K2MoS4 (Pnma): theory against experiment

Volume: calculated: r2SCAN+rVV10 27.29 Å³/atom; DFT (r2SCAN) 28.39 Å³/atom | experiment: 27.52 Å³/atom (153 K, diffraction)